Relaxed structures from a DFT study of Ag on Mo's site in MoS2 (P63/mmc)

They can include metastable forms and reference structures, such as a clean host or a free molecule. Learned potentials proposed many of the starting structures, and made any amorphous part.

A periodic cell (1 Ag, 37 Mo and 76 S atoms, atomic moments summing to 2.4 μB), relaxed in r2SCAN+rVV10 with forces of up to 0.11 eV/Å left:
114
Lattice="-11.1062 -8.2442 0 1.5866 -13.7404 0 -3.1732 -5.4962 12.4361" pbc="T T T"
S -9.522 -18.153 1.52
S -4.781 -15.594 1.548
S -1.63 -15.604 1.547
S -0.163 -12.904 1.493
S -9.526 -12.795 1.547
S -6.346 -12.822 1.549
S -3.223 -12.848 1.546
S -7.884 -10.106 1.547
S -4.728 -10.082 1.548
S -9.343 -7.416 1.494
S -6.283 -7.35 1.548
S -1.591 -4.559 1.55
S -6.379 -18.337 1.574
S -7.929 -15.523 1.557
S -11.106 -10.05 1.565
S -1.554 -10.084 1.572
S -3.151 -7.331 1.551
S -0.008 -7.27 1.556
S -4.773 -4.59 1.552
Ag -9.519 -20.382 3.084
Mo -6.271 -20.199 3.11
Mo -4.775 -17.418 3.112
Mo -7.958 -17.338 3.117
Mo -3.208 -14.678 3.11
Mo -0.067 -14.685 3.105
Mo -9.521 -14.609 3.112
Mo -6.34 -14.641 3.111
Mo -11.11 -11.886 3.109
Mo -7.925 -11.914 3.11
Mo -4.769 -11.909 3.111
Mo -1.655 -11.945 3.109
Mo -9.446 -9.191 3.106
Mo -6.303 -9.18 3.11
Mo -3.151 -9.163 3.112
Mo 0.02 -9.085 3.117
Mo -4.731 -6.42 3.111
Mo -1.59 -6.38 3.111
Mo -3.191 -3.675 3.11
S -11.106 -10.046 4.648
S -7.769 -21.148 4.712
S -6.376 -18.338 4.652
S -3.184 -18.33 4.669
S -9.522 -18.141 4.717
S -4.779 -15.593 4.673
S -1.626 -15.6 4.67
S -11.115 -15.51 4.67
S -7.927 -15.518 4.669
S -0.15 -12.896 4.71
S -9.527 -12.793 4.673
S -6.346 -12.821 4.672
S -3.22 -12.848 4.673
S -7.887 -10.102 4.672
S -4.729 -10.082 4.674
S -1.556 -10.087 4.653
S -6.284 -7.351 4.673
S -3.151 -7.33 4.671
S -1.59 -4.557 4.67
S -11.108 -22.902 7.772
S -9.519 -20.152 7.766
S -6.344 -20.151 7.77
S -11.108 -17.402 7.769
S -7.931 -17.402 7.769
S -4.759 -17.404 7.773
S -1.586 -17.403 7.778
S -12.693 -14.654 7.774
S -9.519 -14.655 7.771
S -6.345 -14.655 7.772
S -3.171 -14.656 7.774
S -11.108 -11.908 7.773
S -7.933 -11.908 7.772
S -4.759 -11.908 7.773
S -1.588 -11.907 7.771
S -9.52 -9.162 7.77
S -6.346 -9.159 7.771
S -3.172 -9.159 7.772
S -4.759 -6.41 7.774
Mo -9.52 -23.815 9.327
Mo -11.106 -21.068 9.324
Mo -7.933 -21.068 9.323
Mo -12.692 -18.319 9.328
Mo -9.519 -18.318 9.322
Mo -6.347 -18.319 9.327
Mo -3.173 -18.32 9.332
Mo -11.106 -15.572 9.327
Mo -7.932 -15.572 9.327
Mo -4.759 -15.571 9.328
Mo -1.586 -15.571 9.333
Mo -12.692 -12.823 9.332
Mo -9.519 -12.823 9.327
Mo -6.346 -12.823 9.328
Mo -3.173 -12.823 9.329
Mo -7.933 -10.075 9.327
Mo -4.759 -10.075 9.327
Mo -6.346 -7.327 9.327
Mo -3.172 -7.327 9.328
S -11.104 -22.897 10.885
S -7.934 -22.899 10.882
S -12.691 -20.152 10.883
S -9.519 -20.151 10.878
S -6.348 -20.152 10.881
S -11.104 -17.404 10.881
S -7.934 -17.404 10.881
S -4.762 -17.403 10.884
S -1.586 -17.403 10.89
S -12.691 -14.658 10.884
S -9.519 -14.656 10.882
S -6.345 -14.655 10.883
S -3.174 -14.654 10.886
S -11.103 -11.906 10.884
S -7.933 -11.907 10.883
S -4.76 -11.907 10.883
S -6.347 -9.16 10.882
S -3.173 -9.159 10.883
S -4.761 -6.414 10.884

A periodic cell (1 Ag, 37 Mo and 76 S atoms, charge +1, atomic moments summing to 1.6 μB), relaxed in r2SCAN+rVV10 with forces of up to 0.16 eV/Å left:
114
Lattice="-11.1062 -8.2442 0 1.5866 -13.7404 0 -3.1732 -5.4962 12.4361" pbc="T T T"
S -9.48 -18.192 1.509
S -4.719 -15.597 1.539
S -1.568 -15.605 1.548
S -7.877 -15.54 1.546
S -0.058 -12.885 1.531
S -9.478 -12.813 1.541
S -6.291 -12.838 1.542
S -3.147 -12.846 1.547
S -7.833 -10.124 1.542
S -4.683 -10.09 1.543
S -9.262 -7.445 1.467
S -6.228 -7.355 1.545
S -3.105 -7.33 1.548
S 0.038 -7.289 1.548
S -4.713 -4.59 1.548
S -1.534 -4.569 1.549
S -6.317 -18.347 1.553
S -11.051 -10.054 1.571
S -1.529 -10.084 1.564
Ag -9.426 -20.438 3.116
Mo -6.227 -20.2 3.091
Mo -7.922 -17.366 3.098
Mo -4.724 -17.421 3.103
Mo -6.285 -14.658 3.102
Mo -3.145 -14.682 3.108
Mo -0.018 -14.672 3.11
Mo -9.47 -14.633 3.104
Mo -11.055 -11.898 3.108
Mo -7.874 -11.935 3.103
Mo -4.716 -11.917 3.105
Mo -1.599 -11.918 3.124
Mo -9.379 -9.196 3.112
Mo -6.258 -9.188 3.104
Mo -3.11 -9.161 3.109
Mo 0.051 -9.11 3.104
Mo -4.683 -6.417 3.108
Mo -1.539 -6.392 3.108
Mo -3.129 -3.677 3.11
S -6.323 -18.351 4.64
S -11.05 -10.057 4.65
S -7.706 -21.183 4.717
S -3.133 -18.329 4.666
S -9.474 -18.204 4.688
S -4.724 -15.599 4.668
S -1.573 -15.606 4.673
S -11.063 -15.536 4.665
S -7.875 -15.545 4.656
S -3.165 -12.851 4.673
S -0.11 -12.904 4.745
S -9.473 -12.816 4.668
S -6.293 -12.84 4.664
S -7.827 -10.131 4.666
S -4.687 -10.091 4.669
S -1.529 -10.076 4.661
S -6.243 -7.352 4.661
S -3.108 -7.329 4.67
S -1.534 -4.568 4.669
S -11.109 -22.903 7.772
S -9.52 -20.152 7.766
S -6.345 -20.152 7.771
S -11.108 -17.403 7.768
S -7.933 -17.403 7.768
S -4.76 -17.404 7.771
S -1.587 -17.403 7.774
S -12.694 -14.655 7.771
S -9.52 -14.656 7.769
S -6.346 -14.656 7.771
S -3.173 -14.656 7.773
S -11.108 -11.908 7.771
S -7.933 -11.908 7.771
S -4.76 -11.908 7.771
S -1.589 -11.907 7.771
S -9.52 -9.162 7.771
S -6.348 -9.159 7.771
S -3.174 -9.16 7.771
S -4.761 -6.411 7.772
Mo -9.521 -23.817 9.326
Mo -11.107 -21.069 9.323
Mo -7.935 -21.069 9.324
Mo -12.694 -18.32 9.326
Mo -9.52 -18.32 9.322
Mo -6.348 -18.32 9.325
Mo -3.174 -18.321 9.328
Mo -11.108 -15.573 9.324
Mo -7.934 -15.573 9.325
Mo -4.761 -15.572 9.326
Mo -1.588 -15.572 9.33
Mo -12.694 -12.825 9.328
Mo -9.521 -12.825 9.325
Mo -6.348 -12.825 9.326
Mo -3.175 -12.824 9.327
Mo -7.934 -10.077 9.327
Mo -4.761 -10.077 9.326
Mo -6.348 -7.329 9.326
Mo -3.175 -7.329 9.326
S -11.106 -22.897 10.882
S -7.935 -22.9 10.88
S -12.692 -20.152 10.88
S -9.52 -20.151 10.877
S -6.348 -20.152 10.88
S -11.105 -17.405 10.878
S -7.934 -17.404 10.88
S -4.762 -17.403 10.881
S -1.587 -17.404 10.885
S -12.693 -14.659 10.88
S -9.52 -14.656 10.879
S -6.347 -14.656 10.881
S -3.175 -14.654 10.884
S -11.105 -11.908 10.881
S -7.934 -11.908 10.881
S -4.761 -11.907 10.882
S -6.348 -9.159 10.882
S -3.174 -9.159 10.881
S -4.762 -6.412 10.883

A periodic cell (1 Ag, 17 Mo and 36 S atoms, charge -1, atomic moments summing to 1.6 μB), relaxed in r2SCAN+rVV10:
54
Lattice="9.5196 0 0 4.7598 8.2442 0 0 0 12.4361" pbc="T T T"
S 1.79 0.804 1.472
S 4.78 0.905 1.54
S 7.816 0.894 1.512
S 9.496 3.783 1.532
S 7.966 6.409 1.532
S 3.142 3.66 1.577
S 6.329 3.688 1.568
S 4.756 6.448 1.57
S 11.102 6.416 1.55
Ag 9.578 1.556 3.102
Mo 3.224 1.794 3.11
Mo 6.285 1.855 3.115
Mo 4.742 4.602 3.113
Mo 7.907 4.635 3.118
Mo 11.063 4.617 3.116
Mo 6.434 7.288 3.108
Mo 9.529 7.322 3.113
Mo 12.644 7.327 3.11
S 3.144 3.659 4.649
S 1.779 0.811 4.739
S 4.776 0.904 4.686
S 7.82 0.898 4.707
S 6.327 3.689 4.663
S 9.497 3.792 4.707
S 7.963 6.414 4.694
S 11.105 6.419 4.675
S 4.757 6.451 4.65
S 3.174 1.837 7.777
S 6.346 1.838 7.777
S 9.521 1.836 7.774
S 4.757 4.586 7.774
S 7.932 4.584 7.775
S 11.105 4.585 7.774
S 6.345 7.33 7.778
S 9.52 7.334 7.776
S 12.691 7.334 7.775
Mo 1.59 0.923 9.332
Mo 4.763 0.925 9.332
Mo 7.936 0.925 9.331
Mo 3.175 3.673 9.331
Mo 6.348 3.674 9.331
Mo 9.522 3.673 9.33
Mo 4.761 6.42 9.331
Mo 7.935 6.418 9.331
Mo 11.108 6.418 9.331
S 3.174 1.837 10.886
S 6.346 1.837 10.886
S 9.52 1.836 10.887
S 4.757 4.585 10.887
S 7.932 4.583 10.885
S 11.105 4.584 10.887
S 6.346 7.33 10.885
S 9.521 7.331 10.886
S 12.691 7.333 10.886

The host's own cell (MoS2), relaxed in HSE06 with the lattice held:
{"group": "P6_3/mmc", "cell": {"a": 3.173, "c": 12.436}, "sites": [["Mo", "2c", "1/3", "2/3", 0.25], ["S", "4f", "1/3", "2/3", 0.6265]]}

A periodic cell (1 Ag, 17 Mo and 36 S atoms, charge +1, net moment 2 μB), relaxed in HSE06:
54
Lattice="9.5196 0 0 4.7598 8.2442 0 0 0 12.4361" pbc="T T T"
S 1.828 0.766 1.436
S 7.812 0.877 1.51
S 7.963 6.39 1.541
S 4.789 0.903 1.56
S 3.13 3.656 1.585
S 6.323 3.682 1.584
S 9.49 3.784 1.554
S 4.755 6.432 1.57
S 11.095 6.405 1.565
Ag 9.594 1.608 2.986
Mo 3.197 1.781 3.089
Mo 6.301 1.846 3.112
Mo 4.725 4.593 3.104
Mo 7.903 4.627 3.131
Mo 11.038 4.613 3.122
Mo 6.428 7.305 3.086
Mo 9.527 7.321 3.105
Mo 12.641 7.344 3.087
S 4.765 0.905 4.643
S 3.134 3.646 4.625
S 6.309 3.682 4.649
S 4.755 6.448 4.613
S 11.112 6.435 4.644
S 1.747 0.805 4.68
S 7.834 0.899 4.677
S 9.49 3.834 4.713
S 7.947 6.424 4.672
S 3.174 1.835 7.777
S 6.345 1.836 7.776
S 9.521 1.836 7.776
S 4.758 4.585 7.775
S 7.932 4.584 7.776
S 11.105 4.585 7.774
S 6.346 7.331 7.778
S 9.52 7.333 7.776
S 12.693 7.333 7.775
Mo 1.591 0.923 9.311
Mo 4.764 0.923 9.31
Mo 7.937 0.924 9.309
Mo 3.176 3.672 9.308
Mo 6.349 3.673 9.308
Mo 9.523 3.672 9.308
Mo 4.762 6.42 9.31
Mo 7.937 6.419 9.309
Mo 11.109 6.419 9.308
S 3.175 1.837 10.842
S 6.347 1.838 10.841
S 9.52 1.837 10.844
S 4.758 4.584 10.843
S 7.932 4.584 10.841
S 11.105 4.585 10.842
S 6.346 7.329 10.841
S 9.52 7.33 10.842
S 12.69 7.333 10.842

A periodic cell (1 Ag, 17 Mo and 36 S atoms, net moment 3 μB), relaxed in HSE06:
54
Lattice="9.5196 0 0 4.7598 8.2442 0 0 0 12.4361" pbc="T T T"
S 1.752 0.819 1.505
S 7.784 0.846 1.496
S 9.508 3.832 1.539
S 7.954 6.424 1.549
S 4.764 0.909 1.565
S 3.156 3.662 1.591
S 6.359 3.669 1.588
S 4.759 6.424 1.58
S 11.097 6.423 1.563
Ag 9.503 1.641 3.078
Mo 3.203 1.8 3.107
Mo 6.309 1.819 3.106
Mo 4.757 4.587 3.108
Mo 7.946 4.649 3.115
Mo 11.075 4.632 3.113
Mo 6.407 7.295 3.102
Mo 9.522 7.331 3.108
Mo 12.65 7.309 3.103
S 4.766 0.909 4.649
S 3.159 3.661 4.629
S 6.356 3.666 4.631
S 4.759 6.428 4.628
S 1.739 0.829 4.693
S 7.801 0.856 4.699
S 9.508 3.846 4.695
S 7.949 6.433 4.668
S 11.102 6.43 4.653
S 3.175 1.837 7.79
S 6.347 1.837 7.79
S 9.521 1.837 7.788
S 4.761 4.585 7.789
S 7.933 4.585 7.789
S 11.107 4.585 7.788
S 6.347 7.332 7.791
S 9.521 7.333 7.79
S 12.694 7.333 7.79
Mo 1.591 0.924 9.324
Mo 4.764 0.924 9.324
Mo 7.938 0.924 9.324
Mo 3.178 3.672 9.323
Mo 6.351 3.672 9.323
Mo 9.524 3.672 9.322
Mo 4.764 6.419 9.324
Mo 7.937 6.419 9.323
Mo 11.111 6.419 9.323
S 3.175 1.837 10.857
S 6.347 1.837 10.857
S 9.521 1.838 10.859
S 4.761 4.584 10.858
S 7.934 4.584 10.857
S 11.107 4.585 10.857
S 6.348 7.331 10.857
S 9.521 7.332 10.857
S 12.694 7.332 10.857

A periodic cell (1 Ag, 17 Mo and 36 S atoms, charge -1, net moment 2 μB), relaxed in HSE06:
54
Lattice="9.5196 0 0 4.7598 8.2442 0 0 0 12.4361" pbc="T T T"
S 1.695 0.823 1.533
S 7.851 0.821 1.533
S 9.524 3.895 1.5
S 7.953 6.437 1.543
S 11.1 6.433 1.547
S 4.766 0.907 1.56
S 3.149 3.641 1.592
S 6.374 3.642 1.59
S 4.772 6.385 1.579
Mo 3.195 1.774 3.103
Mo 6.314 1.789 3.108
Ag 9.307 2.016 3.116
Mo 4.765 4.554 3.105
Mo 7.937 4.677 3.11
Mo 11.095 4.653 3.108
Mo 6.39 7.277 3.101
Mo 9.521 7.336 3.105
Mo 12.671 7.257 3.103
S 3.15 3.639 4.619
S 6.372 3.643 4.625
S 4.773 6.388 4.627
S 1.688 0.827 4.665
S 7.846 0.817 4.685
S 4.762 0.906 4.651
S 9.523 3.908 4.724
S 7.949 6.443 4.667
S 11.102 6.435 4.663
S 3.177 1.829 7.787
S 6.351 1.828 7.789
S 9.525 1.83 7.787
S 4.764 4.576 7.788
S 7.936 4.579 7.789
S 11.112 4.578 7.788
S 6.35 7.326 7.788
S 9.524 7.328 7.789
S 12.699 7.326 7.789
Mo 1.595 0.917 9.324
Mo 4.767 0.917 9.323
Mo 7.942 0.917 9.323
Mo 3.182 3.663 9.323
Mo 6.354 3.663 9.323
Mo 9.528 3.666 9.323
Mo 4.769 6.412 9.323
Mo 7.939 6.414 9.323
Mo 11.116 6.413 9.323
S 3.177 1.829 10.86
S 6.352 1.828 10.859
S 9.525 1.831 10.859
S 4.765 4.575 10.859
S 7.936 4.578 10.856
S 11.113 4.578 10.856
S 6.351 7.326 10.859
S 9.525 7.326 10.857
S 12.699 7.325 10.857

A periodic cell (1 Ag, 17 Mo and 36 S atoms, charge -2, net moment 1 μB), relaxed in HSE06:
54
Lattice="9.5196 0 0 4.7598 8.2442 0 0 0 12.4361" pbc="T T T"
S 1.714 0.787 1.513
S 7.851 0.849 1.512
S 9.49 3.917 1.47
S 7.938 6.433 1.539
S 4.762 0.916 1.563
S 3.117 3.629 1.598
S 6.357 3.644 1.581
S 4.753 6.381 1.571
S 11.102 6.429 1.558
Mo 3.177 1.748 3.108
Mo 6.333 1.793 3.086
Mo 4.739 4.546 3.098
Mo 11.041 4.642 3.11
Mo 7.925 4.674 3.099
Mo 6.381 7.25 3.099
Mo 9.516 7.339 3.097
Mo 12.671 7.286 3.085
Ag 9.682 2.038 3.178
S 4.784 0.915 4.632
S 7.876 0.858 4.649
S 3.126 3.633 4.614
S 6.358 3.638 4.608
S 4.747 6.386 4.617
S 11.115 6.449 4.636
S 1.749 0.765 4.722
S 7.94 6.433 4.658
S 9.493 3.956 4.761
S 3.172 1.828 7.79
S 6.346 1.827 7.789
S 9.518 1.83 7.789
S 4.757 4.576 7.791
S 7.928 4.579 7.791
S 11.105 4.579 7.789
S 6.343 7.325 7.791
S 9.517 7.327 7.791
S 12.691 7.328 7.788
Mo 1.589 0.915 9.326
Mo 4.761 0.917 9.328
Mo 7.933 0.916 9.327
Mo 3.173 3.662 9.326
Mo 6.347 3.662 9.327
Mo 9.52 3.668 9.326
Mo 4.76 6.413 9.327
Mo 7.932 6.412 9.327
Mo 11.11 6.413 9.326
S 3.171 1.827 10.865
S 6.347 1.826 10.867
S 9.518 1.831 10.863
S 4.757 4.575 10.863
S 7.93 4.577 10.862
S 11.105 4.578 10.862
S 6.344 7.326 10.864
S 9.519 7.324 10.863
S 12.691 7.327 10.865

A periodic cell (1 Ag, 17 Mo and 36 S atoms, charge -3), relaxed in HSE06:
54
Lattice="9.5196 0 0 4.7598 8.2442 0 0 0 12.4361" pbc="T T T"
S 9.497 3.919 1.445
S 1.693 0.804 1.513
S 7.854 0.845 1.517
S 7.93 6.441 1.549
S 11.101 6.436 1.55
S 4.755 0.909 1.553
S 3.127 3.63 1.6
S 6.365 3.642 1.587
S 4.757 6.382 1.58
Mo 3.192 1.76 3.11
Mo 6.314 1.781 3.09
Mo 4.747 4.546 3.102
Mo 7.94 4.668 3.095
Mo 11.066 4.656 3.105
Mo 6.368 7.253 3.108
Mo 9.514 7.339 3.099
Mo 12.667 7.27 3.095
Ag 9.648 2.042 3.153
S 4.774 0.908 4.647
S 7.879 0.853 4.645
S 3.13 3.636 4.612
S 6.372 3.638 4.603
S 4.75 6.381 4.625
S 11.107 6.445 4.648
S 1.731 0.781 4.737
S 7.939 6.431 4.653
S 9.502 3.936 4.765
S 3.172 1.827 7.786
S 6.347 1.826 7.787
S 9.519 1.83 7.787
S 4.758 4.576 7.788
S 7.93 4.578 7.788
S 11.104 4.579 7.786
S 6.344 7.326 7.787
S 9.516 7.328 7.789
S 12.692 7.33 7.784
Mo 1.59 0.914 9.325
Mo 4.762 0.917 9.328
Mo 7.934 0.916 9.326
Mo 3.172 3.662 9.326
Mo 6.349 3.661 9.326
Mo 9.52 3.669 9.326
Mo 4.761 6.413 9.326
Mo 7.931 6.411 9.326
Mo 11.111 6.413 9.324
S 3.17 1.826 10.867
S 6.349 1.825 10.87
S 9.519 1.831 10.864
S 4.758 4.575 10.863
S 7.93 4.577 10.864
S 11.105 4.579 10.864
S 6.344 7.327 10.865
S 9.52 7.322 10.864
S 12.691 7.328 10.865

A periodic cell (1 Ag, 17 Mo and 36 S atoms, charge -4, net moment 1 μB), relaxed in HSE06 with forces of up to 0.25 eV/Å left:
54
Lattice="9.5196 0 0 4.7598 8.2442 0 0 0 12.4361" pbc="T T T"
S 1.787 0.795 1.478
S 7.744 0.822 1.491
S 9.508 3.797 1.528
S 4.757 0.894 1.561
S 3.157 3.646 1.592
S 6.345 3.658 1.589
S 4.756 6.446 1.6
S 7.957 6.4 1.554
S 11.097 6.399 1.565
Ag 9.525 1.627 3.115
Mo 3.222 1.783 3.107
Mo 6.266 1.809 3.109
Mo 4.751 4.587 3.107
Mo 7.923 4.631 3.106
Mo 11.085 4.615 3.106
Mo 6.433 7.294 3.109
Mo 9.52 7.307 3.108
Mo 12.624 7.31 3.11
S 3.156 3.648 4.622
S 6.346 3.659 4.625
S 4.757 6.443 4.619
S 1.788 0.791 4.739
S 7.732 0.814 4.742
S 4.758 0.892 4.656
S 9.508 3.794 4.682
S 7.959 6.396 4.66
S 11.095 6.394 4.651
S 3.169 1.821 7.796
S 6.348 1.823 7.8
S 9.522 1.823 7.798
S 4.762 4.572 7.798
S 7.927 4.567 7.794
S 11.107 4.571 7.797
S 6.345 7.319 7.8
S 9.522 7.319 7.8
S 12.685 7.316 7.79
Mo 1.59 0.907 9.328
Mo 4.763 0.915 9.329
Mo 7.939 0.902 9.327
Mo 3.178 3.657 9.328
Mo 6.349 3.658 9.328
Mo 9.523 3.664 9.327
Mo 4.756 6.41 9.327
Mo 7.936 6.4 9.328
Mo 11.113 6.402 9.327
S 3.168 1.82 10.862
S 6.349 1.822 10.857
S 9.522 1.823 10.857
S 4.762 4.572 10.857
S 7.928 4.566 10.861
S 11.108 4.571 10.857
S 6.346 7.318 10.856
S 9.523 7.316 10.855
S 12.686 7.316 10.863

A periodic cell (1 Ag, 17 Mo and 36 S atoms, charge -5), relaxed in HSE06 with forces of up to 0.14 eV/Å left:
54
Lattice="9.5196 0 0 4.7598 8.2442 0 0 0 12.4361" pbc="T T T"
S 1.724 0.789 1.522
S 7.746 0.799 1.502
S 9.487 3.883 1.494
S 4.741 0.905 1.581
S 3.144 3.648 1.603
S 6.349 3.644 1.603
S 4.745 6.422 1.609
S 7.934 6.423 1.563
S 11.083 6.412 1.571
Mo 3.191 1.789 3.119
Mo 6.284 1.794 3.119
Ag 9.508 1.862 3.113
Mo 4.749 4.571 3.119
Mo 11.078 4.632 3.116
Mo 7.926 4.659 3.114
Mo 6.405 7.276 3.122
Mo 9.501 7.316 3.12
Mo 12.622 7.276 3.124
S 3.142 3.648 4.632
S 6.353 3.646 4.63
S 4.744 6.418 4.636
S 1.735 0.783 4.733
S 7.745 0.795 4.743
S 4.741 0.905 4.66
S 9.488 3.86 4.716
S 7.938 6.414 4.674
S 11.081 6.405 4.668
S 3.178 1.838 7.804
S 6.345 1.836 7.807
S 9.537 1.84 7.82
S 4.766 4.587 7.788
S 7.917 4.584 7.787
S 11.117 4.582 7.81
S 6.33 7.309 7.781
S 9.506 7.32 7.799
S 12.696 7.324 7.798
Mo 1.626 0.865 9.328
Mo 4.759 0.908 9.327
Mo 7.948 0.91 9.326
Mo 3.215 3.688 9.327
Mo 6.338 3.7 9.328
Mo 9.515 3.726 9.327
Mo 4.772 6.399 9.327
Mo 7.896 6.404 9.328
Mo 11.114 6.42 9.329
S 3.175 1.835 10.847
S 6.347 1.837 10.847
S 9.534 1.84 10.833
S 11.122 4.581 10.847
S 4.765 4.588 10.865
S 7.914 4.583 10.865
S 6.333 7.31 10.877
S 9.509 7.317 10.857
S 12.696 7.325 10.855

A periodic cell (1 Ag, 17 Mo and 36 S atoms, charge -5, net moment 2 μB), relaxed in HSE06 with forces of up to 0.27 eV/Å left:
54
Lattice="9.5196 0 0 4.7598 8.2442 0 0 0 12.4361" pbc="T T T"
S 1.723 0.77 1.49
S 9.478 3.91 1.462
S 7.817 0.834 1.552
S 4.741 0.897 1.566
S 3.119 3.633 1.603
S 6.348 3.629 1.602
S 4.734 6.395 1.595
S 7.927 6.418 1.558
S 11.078 6.417 1.565
Mo 3.177 1.761 3.11
Mo 6.29 1.773 3.112
Ag 9.66 2.007 3.111
Mo 4.733 4.55 3.112
Mo 11.051 4.633 3.113
Mo 7.923 4.656 3.113
Mo 6.38 7.257 3.111
Mo 9.495 7.324 3.112
Mo 12.627 7.272 3.112
S 3.12 3.632 4.621
S 6.348 3.627 4.622
S 4.736 6.395 4.629
S 1.718 0.774 4.725
S 7.818 0.835 4.669
S 4.74 0.897 4.657
S 7.926 6.42 4.666
S 11.078 6.418 4.659
S 9.477 3.916 4.769
S 3.147 1.841 7.837
S 6.348 1.83 7.807
S 9.543 1.845 7.822
S 4.798 4.597 7.767
S 7.892 4.598 7.766
S 11.103 4.562 7.834
S 6.344 7.275 7.763
S 9.508 7.325 7.809
S 12.696 7.33 7.806
Mo 1.583 0.781 9.335
Mo 4.771 0.914 9.335
Mo 7.934 0.919 9.335
Mo 3.277 3.735 9.334
Mo 6.353 3.686 9.334
Mo 9.417 3.733 9.334
Mo 4.784 6.4 9.334
Mo 7.903 6.39 9.334
Mo 11.108 6.425 9.333
S 3.147 1.841 10.832
S 9.543 1.846 10.847
S 11.104 4.563 10.833
S 6.348 1.829 10.863
S 4.798 4.596 10.902
S 7.892 4.597 10.902
S 6.345 7.275 10.906
S 9.51 7.322 10.859
S 12.696 7.329 10.861

A periodic cell (1 Ag, 17 Mo and 36 S atoms, charge -3), relaxed in HSE06 with forces of up to 0.14 eV/Å left:
54
Lattice="9.5196 0 0 4.7598 8.2442 0 0 0 12.4361" pbc="T T T"
S 1.776 0.807 1.493
S 7.727 0.819 1.484
S 9.499 3.779 1.537
S 7.963 6.401 1.546
S 4.748 0.897 1.554
S 3.175 3.657 1.588
S 6.351 3.654 1.59
S 11.093 6.383 1.571
S 4.761 6.454 1.598
Ag 9.494 1.591 3.116
Mo 3.235 1.807 3.107
Mo 6.26 1.806 3.109
Mo 4.763 4.597 3.106
Mo 7.928 4.642 3.105
Mo 11.106 4.592 3.106
Mo 6.447 7.298 3.106
Mo 9.511 7.307 3.107
Mo 12.62 7.307 3.108
S 3.174 3.661 4.626
S 6.351 3.655 4.622
S 11.091 6.378 4.643
S 4.763 6.453 4.617
S 1.774 0.805 4.712
S 7.718 0.812 4.746
S 4.751 0.893 4.662
S 9.499 3.781 4.68
S 7.963 6.399 4.666
S 3.174 1.823 7.79
S 6.347 1.819 7.789
S 9.521 1.823 7.792
S 4.761 4.574 7.792
S 7.934 4.571 7.789
S 11.106 4.569 7.787
S 6.348 7.32 7.788
S 9.52 7.322 7.79
S 12.688 7.322 7.784
Mo 1.593 0.905 9.329
Mo 4.762 0.913 9.331
Mo 7.932 0.905 9.328
Mo 3.173 3.656 9.329
Mo 6.352 3.656 9.329
Mo 9.523 3.662 9.328
Mo 4.761 6.411 9.328
Mo 7.933 6.404 9.328
Mo 11.112 6.402 9.328
S 3.172 1.82 10.871
S 6.348 1.818 10.872
S 9.52 1.823 10.864
S 4.762 4.572 10.865
S 7.934 4.57 10.867
S 11.106 4.57 10.868
S 6.348 7.32 10.869
S 9.521 7.316 10.866
S 12.689 7.321 10.869

A periodic cell (1 Ag, 17 Mo and 36 S atoms, charge -3), relaxed in HSE06 with forces of up to 0.21 eV/Å left:
54
Lattice="9.5196 0 0 4.7598 8.2442 0 0 0 12.4361" pbc="T T T"
S 1.78 0.792 1.466
S 7.765 0.826 1.496
S 9.514 3.804 1.524
S 4.759 0.893 1.563
S 3.15 3.641 1.595
S 6.344 3.66 1.588
S 4.752 6.436 1.599
S 7.953 6.4 1.557
S 11.099 6.408 1.558
Ag 9.538 1.66 3.11
Mo 3.211 1.772 3.108
Mo 6.273 1.808 3.108
Mo 4.746 4.579 3.108
Mo 7.922 4.626 3.108
Mo 11.074 4.631 3.106
Mo 6.424 7.289 3.108
Mo 9.524 7.304 3.109
Mo 12.626 7.306 3.113
S 3.148 3.642 4.62
S 6.344 3.66 4.627
S 4.754 6.434 4.622
S 1.782 0.789 4.75
S 7.756 0.817 4.739
S 4.763 0.892 4.654
S 9.512 3.8 4.687
S 7.954 6.399 4.659
S 11.097 6.402 4.66
S 3.174 1.821 7.787
S 6.347 1.819 7.787
S 9.52 1.822 7.79
S 4.759 4.572 7.79
S 7.933 4.569 7.787
S 11.105 4.569 7.785
S 6.346 7.318 7.787
S 9.518 7.32 7.788
S 12.688 7.32 7.782
Mo 1.592 0.904 9.327
Mo 4.762 0.911 9.329
Mo 7.934 0.905 9.326
Mo 3.172 3.655 9.327
Mo 6.35 3.654 9.328
Mo 9.522 3.661 9.327
Mo 4.76 6.408 9.327
Mo 7.932 6.403 9.327
Mo 11.111 6.402 9.326
S 3.172 1.819 10.87
S 6.349 1.817 10.871
S 9.52 1.822 10.864
S 4.76 4.57 10.865
S 7.933 4.569 10.866
S 11.107 4.569 10.868
S 6.347 7.318 10.869
S 9.521 7.316 10.865
S 12.689 7.32 10.869

A periodic cell (1 Ag, 17 Mo and 36 S atoms, charge -1), relaxed in HSE06:
54
Lattice="9.5196 0 0 4.7598 8.2442 0 0 0 12.4361" pbc="T T T"
S 1.657 0.815 1.534
S 7.847 0.817 1.481
S 4.748 0.915 1.548
S 9.496 3.929 1.489
S 4.758 6.33 1.529
S 7.932 6.437 1.531
S 3.109 3.618 1.598
S 6.394 3.63 1.577
S 11.095 6.411 1.553
Mo 12.703 7.263 3.044
Mo 3.164 1.74 3.101
Mo 6.349 1.755 3.064
Mo 4.752 4.519 3.086
Mo 11.051 4.645 3.131
Mo 7.964 4.676 3.102
Mo 6.337 7.234 3.069
Mo 9.512 7.351 3.086
Ag 9.583 2.131 3.318
S 4.782 0.916 4.623
S 7.913 0.851 4.601
S 3.141 3.62 4.618
S 6.386 3.62 4.594
S 4.746 6.353 4.601
S 7.918 6.46 4.643
S 11.139 6.486 4.618
S 1.7 0.785 4.683
S 9.51 4.072 4.829
S 3.173 1.826 7.795
S 6.347 1.825 7.795
S 9.519 1.828 7.794
S 4.759 4.574 7.796
S 7.927 4.578 7.799
S 11.11 4.578 7.796
S 6.344 7.323 7.798
S 9.519 7.325 7.796
S 12.694 7.325 7.796
Mo 1.59 0.914 9.331
Mo 4.763 0.915 9.331
Mo 7.937 0.914 9.332
Mo 3.176 3.66 9.331
Mo 6.348 3.659 9.331
Mo 9.522 3.666 9.328
Mo 4.762 6.409 9.332
Mo 7.934 6.412 9.332
Mo 11.111 6.412 9.33
S 3.172 1.825 10.867
S 6.348 1.824 10.869
S 9.52 1.831 10.866
S 4.759 4.571 10.866
S 7.931 4.575 10.863
S 11.107 4.576 10.863
S 6.345 7.325 10.867
S 9.521 7.324 10.866
S 12.693 7.324 10.867
